DFT results

## Co₂PtNi₈(100) surface (C2/m), film 6.1 angstroms in thickness
HSE06 hybrid DFT results
calculated band gap: 0.00 eV

## La₃Co₃Bi (P6₃/m)
HISS results
calculated band gap: 0.00 eV

## Zr₅RuFe₄(110) surface (P4/mmm), film 6.7 angstroms in thickness
HSE06 hybrid DFT results
calculated band gap: 0.00 eV

## CuHg₂GaS₄ (I4̄2m)
PBEsol+D3(BJ) results
calculated band gap: 0.00 eV

## Hf3Pt2Se10 (C2/m), sheet, 1 layer
r2SCAN+D3(BJ)+SOC results
calculated band gap: 0.90 eV

## Zr2Zn2GaAl, (11-20) film, about 8 Å thick, with In for the outermost Al
DFT (PBEsol) results
calculated band gap: 0.00 eV

## SnGeSi(010) surface (Imma), hydrogen-terminated film, 4.2 Å thick
DFT-LDA results
calculated band gap: 0.63 eV

## AlVO₃ (C2/m)
HSE06 hybrid DFT results
calculated band gap: 2.35 eV

## β-platinic oxide
HSE06 hybrid DFT results
calculated band gap: 2.02 eV
lab value: PtO2 (P-3m1): band gap = 1.8 eV (nanostructure, quoted from Jin et al.)

## SrCuZn₂Ga (Imm2)
r2SCAN+D3(BJ)-ATM results
calculated band gap: 0.00 eV

## NbSn (Cmcm), (001) surface, 4.4 Å film
HSE06 hybrid DFT results
calculated band gap: 0.00 eV

## Sc₂S (P4/nmm)
r2SCAN meta-GGA results
calculated band gap: 0.00 eV

## HgTlCl(100) surface (P4/nmm), film 4.4 angstroms in thickness
HSE06 hybrid DFT results
calculated band gap: 3.34 eV

## CrNi₃Mo₄B₄ (Aem2)
HISS results
calculated band gap: 0.00 eV

## YTaN₂O(110) surface (Pmc2₁), film 6.3 angstroms in thickness
HSEsol results
calculated band gap: 3.22 eV
lab value: bulk YTaN2O (alloy, Pnma): band gap = 2.1 eV (diffuse reflectance)

## PtAg₃(010) surface (C2/m), film 7.1 angstroms in thickness
HSE06 hybrid DFT results
calculated band gap: 0.00 eV

## Mn₄AuC₂As(112̄0) surface (P6̄m2), film 5.9 angstroms in thickness
r2SCAN meta-GGA results
calculated band gap: 0.00 eV

## La₂NSeF(110) surface (C2/m), film 15.1 angstroms in thickness
HSE06 hybrid DFT results
calculated band gap: 3.03 eV

## CaY₈(110) surface (I4/mmm), film 22.6 angstroms in thickness
DFT (PBEsol) results
calculated band gap: 0.00 eV

## IrCo4Al5 (P4/mmm), (110) surface, 8.1 Å film
HSE12s results
calculated band gap: 0.00 eV

## KLi₂As (R3̄m)
HSE06 hybrid DFT results
calculated band gap: 1.06 eV

## SnAu₂F₈ (P1̄), atomically thin sheet, 2 monolayers
r2SCAN+D3(BJ)-ATM results
calculated band gap: 1.99 eV

## Nb₄VIr₅(110) surface (P4/mmm), film 4.0 angstroms in thickness
HSE12 results
calculated band gap: 0.00 eV

## TiWCo₂Si₄ (P2/m)
r2SCAN meta-GGA results
calculated band gap: 0.00 eV